{"formula": "MoNb₃Se₈", "sg": "Pm", "xc": "optB86b-vdW", "average volume per atom [Å³ per atom]": 21.4}
{"formula": "ordered NiGe₀.₂₅Si₀.₇₅", "sg": "P2₁/m", "xc": "r²SCAN", "average volume per atom [Å³ per atom]": 12.2}
{"formula": "Ga₂AgAsSe₂", "sg": "I-4m2", "xc": "r²SCAN+rVV10", "average volume per atom [Å³ per atom]": 23.9}
{"formula": "WLi₂S₄", "sg": "I-42m", "xc": "vdW-DF-cx", "average volume per atom [Å³ per atom]": 24.2}
{"formula": "Cd₂Ca₅", "sg": "Ibam", "xc": "r²SCAN", "average volume per atom [Å³ per atom]": 33.7}
{"formula": "Pd3Pb2P", "sg": "Cmc21", "xc": "r²SCAN", "average volume per atom [Å³ per atom]": 19.4}
{"formula": "Ni₁₀Sr₂H", "sg": "Cmmm", "xc": "r²SCAN", "average volume per atom [Å³ per atom]": 13.3}
{"formula": "Ga₄Mg₂Sm", "sg": "Immm", "xc": "r²SCAN", "average volume per atom [Å³ per atom]": 20.8}
{"formula": "Y2FeC2", "sg": "C2/m", "xc": "r²SCAN", "average volume per atom [Å³ per atom]": 16.0}
{"formula": "Ni₄Zr₃Ge₂As₂", "sg": "Immm", "case": "treated as non-magnetic", "xc": "r²SCAN", "average volume per atom [Å³ per atom]": 15.0}
{"formula": "VAg₃O₄", "sg": "I-42m", "xc": "r²SCAN", "average volume per atom [Å³ per atom]": 15.2, "experiment": "VAg3O4 (C2/c): volume 14.55 Å³/atom (153 K, diffraction)"}
{"formula": "Nd₂O₄", "sg": "C2/m", "xc": "r²SCAN", "average volume per atom [Å³ per atom]": 14.6}